Simulation summary

ordered Sc0.25Ga0.25Al0.5N in #156 / DFT (PBE) / density: 3.922 g/cm³ / mean distance to the nearest neighbour: 1.939 Å / lattice constant a: 3.239 Å / lattice constant c: 10.47 Å / mean distance from the Sc site to its 4 nearest neighbours: 2.056 Å
TiSi3O8 in P2/m / DFT (PBE) / density: 4.146 g/cm³ / mean distance to the nearest neighbour: 1.811 Å / lattice constant a: 4.337 Å / lattice constant b: 2.746 Å / lattice constant c: 8.747 Å / β of the conventional cell: 90.10 °
HfVTiN3 in #164, P-3m1 configuration, 33% heteroatomic pairs / DFT (PBEsol) / density: 9.082 g/cm³ / mean distance to the nearest neighbour: 2.117 Å / lattice constant a: 3.037 Å / lattice constant c: 14.62 Å
ScTaO4 in #109 / DFT (r2SCAN) / density: 6.719 g/cm³ / mean distance to the nearest neighbour: 1.983 Å / lattice constant a: 6.742 Å / lattice constant c: 6.305 Å / mean distance from the Sc site to its 6 nearest neighbours: 2.108 Å
ordered Hf0.5Zr0.5O2 in #88 / DFT (PBE) / density: 8.102 g/cm³ / mean distance to the nearest neighbour: 2.061 Å / lattice constant a: 5.098 Å / lattice constant c: 10.53 Å / shortest distance from Zr to another atom: 2.081 Å
zinc-blende InP in F-43m, +3% biaxial strain in the (001) plane / DFT (PBEsol) / density: 4.675 g/cm³ / mean distance to the nearest neighbour: 2.564 Å / shortest distance from P to its first shell of neighbours: 2.564 Å / longest distance from P to its first shell of neighbours: 2.564 Å / strain normal to the (001) plane: -3.454 %; vs experiment: unstrained InP (F-43m): density 4.79 g/cm³ (theoretical density)
Nb3Ir in #223, (001)-plane biaxial strain: +1.2% / DFT (r2SCAN) / density: 11.28 g/cm³ / mean distance to the nearest neighbour: 2.658 Å / shortest distance from Ir to its first shell of neighbours: 2.869 Å / longest distance from Ir to its first shell of neighbours: 2.912 Å / strain normal to the (001) plane: -0.662 %; vs experiment: unstrained Nb3Ir (Pm-3n): density 11.52 g/cm³
CaMgCl4 in #12, C2/m configuration, 50% heteroatomic pairs / PBE+D3(BJ) / density: 2.296 g/cm³ / mean distance to the nearest neighbour: 2.575 Å / lattice constant a: 13.32 Å / lattice constant b: 7.694 Å / lattice constant c: 11.64 Å / β of the conventional cell: 90.11 °
CaY in #221 / DFT (PBE) / density: 2.995 g/cm³ / mean distance to the nearest neighbour: 3.595 Å / lattice constant a: 4.151 Å / mean distance from the Ca site to its 8 nearest neighbours: 3.595 Å
Cd4SSe2Te in P4mm / rev-vdW-DF2 / density: 6.630 g/cm³ / mean distance to the nearest neighbour: 2.753 Å / lattice constant a: 4.041 Å / lattice constant c: 11.77 Å / mean distance from the Cd site to its first shell of neighbours: 2.807 Å
KLaZr2O6 in #123 / DFT (PBE) / density: 5.284 g/cm³ / mean distance to the nearest neighbour: 2.238 Å / lattice constant a: 4.139 Å / mean distance from the Zr site to its 6 nearest neighbours: 2.092 Å
ordered IrGe0.5Si0.5 in #11 / DFT (PBEsol) / density: 13.64 g/cm³ / mean distance to the nearest neighbour: 2.432 Å / lattice constant a: 5.529 Å / lattice constant b: 3.415 Å / lattice constant c: 6.256 Å / β of the conventional cell: 90.06 °
ordered Nb0.5Ta0.5Co2 in #216 / DFT (PBEsol) / density: 11.58 g/cm³ / mean distance to the nearest neighbour: 2.478 Å / lattice constant a: 6.636 Å / mean distance from the Ta site to its 16 nearest neighbours: 2.781 Å
CuAl3 in #166 / DFT (PBEsol) / density: 4.051 g/cm³ / mean distance to the nearest neighbour: 2.632 Å / lattice constant a: 2.807 Å / lattice constant c: 26.05 Å / mean distance from the Cu site to its 6 nearest neighbours: 2.573 Å
rock-salt LiCl, (110)-plane biaxial strain: +1.6% / DFT (PBEsol) / density: 2.122 g/cm³ / mean distance to the nearest neighbour: 2.540 Å / shortest distance from Li to its first shell of neighbours: 2.540 Å / longest distance from Li to its first shell of neighbours: 2.571 Å / strain normal to the (110) plane: -0.838 %; vs experiment: unstrained LiCl (cubic, Fm-3m): density 2.07 g/cm³ (298 K)
WVSe2Te2 in #156 / rev-vdW-DF2 / density: 7.879 g/cm³ / mean distance to the nearest neighbour: 2.588 Å / lattice constant a: 3.433 Å / lattice constant c: 26.76 Å / mean distance from the V site to its 6 nearest neighbours: 2.595 Å
α-Sr2VO4 in #139 / DFT (PBEsol) (remark: doubtful) / density: 5.353 g/cm³ / mean distance to the nearest neighbour: 2.083 Å / lattice constant a: 3.792 Å / lattice constant c: 12.52 Å / mean distance from the V site to its 6 nearest neighbours: 1.921 Å; vs experiment: a = 3.837, c = 12.576 Å (K2NiF4 type, powder, X-ray and neutron diffraction)
NaAgCl2 in R-3m / DFT (r2SCAN) / density: 3.883 g/cm³ / mean distance to the nearest neighbour: 2.782 Å
Sb2V2P3Cl3 in #25 / DFT (PBEsol) / density: 4.200 g/cm³ / mean distance to the nearest neighbour: 2.377 Å / lattice constant a: 3.393 Å / lattice constant b: 9.031 Å / lattice constant c: 7.027 Å / mean distance from the V site to its 5 nearest neighbours: 2.323 Å
CsKAgInCl6 in #131 / DFT (PBEsol) / density: 3.671 g/cm³ / mean distance to the nearest neighbour: 2.756 Å / lattice constant a: 7.302 Å / lattice constant c: 10.30 Å
YAgMg in P-62m / DFT (r2SCAN) / density: 5.215 g/cm³ / mean distance to the nearest neighbour: 2.923 Å / lattice constant a: 7.101 Å / lattice constant c: 4.836 Å / mean distance from the Mg site to its 9 nearest neighbours: 3.042 Å; vs experiment: a = 7.661, c = 4.138 Å
TaSiC2 in P63mc / DFT (PBE) / density: 7.760 g/cm³ / mean distance to the nearest neighbour: 1.971 Å / lattice constant a: 3.216 Å / lattice constant c: 11.13 Å / mean distance from the Ta site to its 4 nearest neighbours: 2.086 Å
CsGaOS in #25 / DFT (PBEsol) / density: 4.539 g/cm³ / mean distance to the nearest neighbour: 2.247 Å / lattice constant a: 3.376 Å / lattice constant b: 3.818 Å / lattice constant c: 7.114 Å / mean distance from the S site to its 2 nearest neighbours: 2.286 Å
CrMoRu6 in #25 / DFT (PBE) / density: 11.35 g/cm³ / mean distance to the nearest neighbour: 2.650 Å / lattice constant a: 4.296 Å / lattice constant b: 5.450 Å / lattice constant c: 4.713 Å / mean distance from the Ru site to its 12 nearest neighbours: 2.693 Å